First-principles data

[HSE06@PBE] indium aluminum arsenide (In2AlAs3) (space group Cc), (010) biaxial strain, ε = +2%: calculated Eg (direct) = 0.717 eV
[AM05] BGaO2S (space group Ima2), shear strain of +3.6% between the [010] and [001] directions: calculated bandgap energy = 1.6 eV
[PBE+U] Eu-Fe-Al compound EuFe3Al9 (space group C2/m): magnetic moment = 0.3 Bohr magnetons per atom
[PBE+D3] β-quartz GeO2: mean atomic volume = 17 Å³ per atom; vs measured: GeO2 (P42/mnm): volume = 9.20 Å³/atom (diffraction)